SrS2 (I4/mmm, tetragonal); WC; harmonic average of the effective mass of holes over crystal directions: 0.782 m_e
NbVLi2O6 (R-3, rhombohedral); PET-OMAD-S (machine-learned potential) (remark: without LO-TO splitting); maximum zone-center phonon frequency (no LO-TO splitting): 855 cm^-1
R8 Ge (R-3, rhombohedral), +3% biaxial strain in the (0001) plane, other dimensions held; PBEsol; near-Fermi-level density of states (DOS, window half-width ≈ 0.2 eV): 0.169 states/eV per atom
thortveitite-type In2Si2O7, at 12 GPa; GW (G₀W₀@PBEsol); theoretical band gap Eg: 5.5 eV
cubic SnMg2; r2SCAN; frequency of the lowest Γ-point optical mode (negative values denote imaginary frequencies): 194.4 cm^-1
Pb2ZrTiO6 (P4mm); PBE; theoretical minimum vertical band gap: 2.904 eV
HgCs2Cl4 (P21, monoclinic), -1.6% biaxial strain in the (010) plane; PBEsol; strain energy: 1.364 meV per atom; average in-plane normal stress (+ tensile, − compressive): -0.311 GPa
Cd3Mg4S4Se3 (R3m), -1.2% biaxial strain in the (11-20) plane; PBEsol (remark: doubtful: the differences between the cells may be largely numerical noise or rounding); average electron effective mass: 0.17 m_e
rutile NbO2; r2SCAN; near-Fermi-level density of states (DOS, window half-width ≈ 0.2 eV): 0.484 states/eV per atom
baddeleyite-type HfO2; PBEsol; minimum distance from Hf to any other atom: 2.039 Å
InSc2BN4 (P4/mmm, tetragonal); PBEsol; near-Fermi-level density of states (DOS, window half-width ≈ 0.2 eV): 0.113 states/eV per atom; shear modulus (VRH average): 82.09 GPa; aggregate Young's modulus Y (VRH): 200.0 GPa; C11: 261.1 GPa; C12: 32.95 GPa; C13: 57.81 GPa
HfGeSi4N8 (Pm, monoclinic); PBEsol; average electron effective mass: 0.56 m_e
Pt4NaSb2 (R-3m, rhombohedral); r2SCAN; cell length a: 4.466 Å; lattice constant c: 24.29 Å; density ρ: 12.43 g/cm3; average nearest-neighbor distance: 2.703 Å
VP2 (C2/m, monoclinic); vdW-DF-C09 (remark: doubtful: it includes the strain energy of another functional's geometry); formation energy per atom: -0.7 eV per atom
ordered SnSe0.75Te0.25 (Pm, monoclinic); rev-vdW-DF2; density ρ: 6.090 g/cm3; average nearest-neighbor distance: 2.811 Å; cell length a: 4.564 Å; b lattice parameter: 4.264 Å; lattice constant c: 11.76 Å; lattice parameter β (conventional cell): 90.04 °
RhSb3 (Im-3, cubic), -2.4% biaxial strain in the (001) plane; LDA; V/N: 24 Å^3/atom [experiment: unstrained RhSb3 (Im-3): volume 24.59 Å³/atom (diffraction)]
AuAg2Sn (Pmm2); PBEsol; near-Fermi-level density of states (DOS, window half-width ≈ 0.2 eV): 0.287 states/eV per atom
ordered Ga0.5Al0.5P0.5Sb0.5 (R3m, rhombohedral); PBE; frequency of the lowest Γ-point optical mode (negative values denote imaginary frequencies): 70.97 cm^-1
ordered Cd0.5Zn0.5O (R3m, rhombohedral); PBE; V/N: 15 Å^3/atom
ordered Cd0.5Zn0.5Te (R3m, rhombohedral), -2.4% biaxial strain in the (0001) plane; PBE; relative change in the (0001) interplanar spacing: 1.642 %
CuLaSTe (P21/c, monoclinic), -1.5% biaxial strain in the (010) plane; r2SCAN; cell length a: 6.413 Å; b lattice parameter: 7.867 Å; lattice constant c: 7.398 Å; density ρ: 6.466 g/cm3; average nearest-neighbor distance: 2.519 Å; min. La–1NN distance: 2.871 Å [experiment: CuLaSTe (P21/c): a = 6.495, b = 7.769, c = 7.466 Å (153 K, X-ray diffraction, on the paper's own axes)]
InScYN3 (P3m1, trigonal), +4.5% shear strain between [11-20] and [1-100]; PET-OMat-S (machine-learned potential); strain energy: 8.983 meV per atom; shear stress component: 4.876 GPa
Ta2HfMgO8 (C2, monoclinic), +1% uniaxial strain along [001], other dimensions held; PBE; strain energy: 1.257 meV per atom; uniaxial stress (+ tensile, − compressive): 3.923 GPa
Mn2YBaO5 (P4/nmm, tetragonal); PBE+U; formation energy per atom: -2.8 eV per atom